* rhombohedral ScSbO3 (#160): HLE17 computed smallest direct gap 4.392 eV
* tetragonal TiAlCo2 intermetallic (#123): LDA net magnetic moment 0.11 μB per atom [measured: TiAlCo2 (Fm-3m): saturation moment per atom 0.1875 μB (5 K, SQUID magnetometry)]